Calculated properties

ordered Hf$_{0.5}$Ti$_{0.5}$S$_2$ (space group P-4m2) by PET-OMat-S (machine-learned potential) → formation enthalpy -1.11 eV atom⁻¹
HfZr$_2$S$_6$ (hafnium zirconium sulfide), freestanding sheet, +3% uniaxial strain in its plane, at right angles to a shortest lattice vector, other dimensions held by DFT (PBEsol) → mean distance to the closest neighbouring atom 2.545 Å, out-of-plane distance between the outermost atoms 2.856 Å, shortest Hf–X distance (X in the first shell) 2.534 Å, largest Hf–ligand distance in the first coordination shell 2.548 Å
M'-yttrium tantalate (space group P2/c), +3% biaxial strain in the (100) plane by DFT (PBE) → theoretical E$_g$ 4.09 eV; vs measured: unstrained YTaO4 (P2/c): band gap 5.1 eV (powder, absorption edge and luminescence excitation)
MgGeN$_2$ (magnesium germanium nitride) (space group P3m1), -2.25% biaxial strain in the (0001) plane by MACE-MPA-0+D3(BJ) (machine-learned potential) → lowest zone-centre optic mode frequency (negative when imaginary) 122.0 cm-1
Ba$_2$ZrTiO$_6$ (barium zirconium titanium oxide) (space group P4/mmm) by GLLB-SC → electron band mass 0.83 m_0
In$_3$B$_5$N$_8$ (space group C2) by DFT (PBE) → density 4.720 g/cm^3, mean distance to the closest neighbouring atom 1.590 Å, a-axis lattice constant 13.20 Å, length of lattice vector b 4.813 Å, c-axis lattice parameter 5.767 Å, β angle of the conventional unit cell 101.4 °
SrK$_2$H$_2$Br$_2$ (space group P4/mmm), at 4 GPa by HSE06@PBE → theoretical E$_g$ 3.86 eV
NbO$_2$ (niobium dioxide) (space group I4$_1$/amd), +3% biaxial strain in the (001) plane, other dimensions held by DFT (PBE) → theoretical E$_g$ 0.00 eV; vs measured: unstrained NbO2 (I41/a): band gap 0.88 eV
Ba$_2$RuTaO$_6$ (barium ruthenium tantalum oxide) (space group P4/mmm) by AM05 → volume per atom 13.2 A^3/atom
CoNiSi4 (space group C2/m), -3% biaxial strain in the (010) plane by DFT-LDA → near-Fermi-level density of states (DOS, window half-width ≈ 0.4 eV) 0.177 states/eV per atom, elastic strain energy 26.91 meV/atom, average in-plane stress (σ$_{xx}$ + σ$_{yy}$)/2 (tensile > 0) -12.44 GPa
SnSrSe$_2$Te (space group R3m) by DFT-LDA (remark: doubtful: it includes the strain energy of another functional's geometry) → formation enthalpy -0.80 eV atom⁻¹
2H-CuScO2 (space group P63/mmc) by DFT (PBEsol) → formation enthalpy -2.44 eV atom⁻¹
Mn-Fe-Ni compound MnFe$_2$Ni$_9$ (space group P-3m1) by PET-OMat-S (machine-learned potential) → lowest zone-centre optic mode frequency (negative when imaginary) 123.0 cm-1
Ga$_3$P$_2$N (space group Cmc2$_1$), +2.4% uniaxial strain along [001] by HSE06@PBE → theoretical lowest direct bandgap 2.394 eV
TiSiO$_4$ (titanium orthosilicate) (space group Pmc2$_1$) by DFT (PBE) (remark: doubtful) → electron band mass 2.20 m_0
Li2AgBi (space group F-43m), +1% uniaxial strain along [001] by DFT-LDA → near-Fermi-level density of states (DOS, window half-width ≈ 0.2 eV) 0.075 states/eV per atom